Simulation summary

Q: What does SevenNet-l3i5+D3(BJ) (machine-learned potential) give for ScInY2O6 (R3)?
A: The compression modulus is 149 GPa.

Task: estimate the MACE-MPA-0 (machine-learned potential) result for tetragonal KSrZrNbO6 (P42/mmc).
Answer: formation enthalpy -2.99 eV/atom

Q: What does r2SCAN meta-GGA give for InAl2AsSb2 (Cm)?
A: The calculated smallest valence-to-conduction band gap at the same k-point is 0.973 eV.

Task: estimate the DFT (PBE) result for a 2D form of WTeO.
Answer: calculated smallest valence-to-conduction band gap at the same k-point 0.744 eV

Task: estimate the r2SCAN meta-GGA result for columbite titanium(IV) oxide (+1.6% axial strain in the [001] direction).
Answer: calculated Eg 2.89 eV
As measured, TiO2 (Pbcn) has an optical gap of 3.18 eV (nanostructure, roughly, taken as an indirect gap, at an unstated temperature, by EELS and diffuse reflectance, on a nanocrystalline powder).

Task: estimate the DFT (PBE) result for FeCoPtNi (Pmmm) (+1.5% biaxial strain in the (001) plane).
Answer: volume per atom 12.7 Å3/atom

Task: estimate the DFT (PBEsol) result for orthorhombic WSbO5 (Pnma).
Answer: volume per atom 16.7 Å3/atom

Task: estimate the revPBE result for hexagonal ZrSiC2 (P63mc) (biaxially strained by -3% in the (0001) plane, cell otherwise fixed).
Answer: calculated Eg 0.75 eV

Q: What does DFT (PBEsol) give for Fe2Ni2N (P4/mmm)?
A: The net magnetization is 1.25 μB/atom.

Task: estimate the DFT (PBE) result for rhombohedral BaTiO3 (R3m) (+2% biaxial strain in the (0001) plane) (remark: without LO-TO splitting).
Answer: ω_max(Γ) 543 cm^-1
As measured, unstrained BaTiO3 (R3m) has a highest zone-centre phonon of 522 cm⁻¹ (single crystal, Raman scattering).

Task: estimate the DFT (PBE) result for tetragonal ordered Hf0.5Ti0.5O2 (P-4m2).
Answer: calculated density 7.470 g/cm^3, average nearest-neighbor distance ⟨dNN⟩ 1.988 Å, lattice constant a 3.507 Å, c-axis length 5.248 Å and average Ti-site bond length (4 nearest neighbors) 1.962 Å
In the lab, Hf0.5Ti0.5O2 (Pbcn) shows a density of 7.21 g/cm³.

Q: What does LAK give for tetragonal lead bismuth tantalum oxide (Pb2BiTaO6) (P4/mmm) (remark: doubtful: it includes the strain energy of another functional's geometry)?
A: The formation enthalpy is -1.75 eV/atom.

Task: estimate the DFT (PBEsol) result for ZrSnSe4 (P2/m) (on the lattice of TiSnSe4).
Answer: D(E) averaged from about 0.2 eV below to about 0.2 eV above EF 0.248 states/eV per atom

Task: estimate the r2SCAN meta-GGA result for orthorhombic vanadium hafnium niobium carbide (VHf2NbC4) (Pmmm) (biaxially strained by -3% in the (001) plane, cell otherwise fixed) (remark: doubtful).
Answer: strain energy per atom 46.62 meV atom⁻¹

Q: What does DFT (PBE) give for cubic magnesium zinc indium oxide (MgZnIn4O8) (F-43m) (-1% biaxial strain parallel to (001))?
A: The strain energy per atom is 1.725 meV atom⁻¹ and the average in-plane stress (tensile positive) is -1.906 GPa.

Q: What does r2SCAN meta-GGA give for a 2D form of GaTe (gallium monotelluride)?
A: The ionization potential is 5.52 eV.

Q: What does DFT (PBEsol) give for Ni2NCl (P-4m2)?
A: The formation enthalpy is 0.04 eV/atom.

Task: estimate the rev-vdW-DF2 result for tetragonal MgGeO2 (P4/nmm).
Answer: effective mass of electrons 0.44 mₑ

Task: estimate the DFT (PBE) result for a 2D form of GaSbSe2Te.
Answer: minimum optical phonon frequency ω_min at the Γ point (imaginary modes negative) -27.58 cm^-1

Task: estimate the PBE+D3(BJ) result for tetragonal cadmium tin oxide (CdSnO2) (P4mm).
Answer: calculated density 6.415 g/cm^3, average nearest-neighbor distance ⟨dNN⟩ 2.221 Å, c-axis length 4.326 Å and average Cd-site bond length (4 nearest neighbors) 2.243 Å

Q: What does r2SCAN meta-GGA give for cubic Cs2PtI6 (cesium hexaiodoplatinate(IV)) (Fm-3m) (-1.2% biaxial strain parallel to (001))?
A: The calculated density is 5.312 g/cm^3, the average nearest-neighbor distance ⟨dNN⟩ is 2.999 Å, the minimum first-shell distance around Cs is 4.047 Å, the distance from cesium to the furthest atom in its first coordination sphere is 4.092 Å and the perpendicular strain ε⊥ along the (001) normal is 1.152 %.

Q: What does r²SCAN+D3(BJ) give for monoclinic ordered WS0.5Se1.5 (C2/m)?
A: The calculated smallest valence-to-conduction band gap at the same k-point is 1.530 eV.

Task: estimate the rev-vdW-DF2 result for tetragonal ordered Cd0.2Hg0.8S (I-4m2) (remark: doubtful).
Answer: polycrystalline shear modulus in the Voigt-Reuss-Hill approximation 12.86 GPa, Young's modulus (Voigt–Reuss–Hill average) 35.72 GPa, elastic modulus C11 76.47 GPa, elastic modulus C12 35.54 GPa, elastic modulus C13 49.07 GPa and elastic modulus C33 61.55 GPa

Task: estimate the DFT (PBEsol) result for orthorhombic tungsten molybdenum silicide (W2MoSi6) (C222) (-0.75% axial strain in the [100] direction).
Answer: volume per atom 13.3 Å3/atom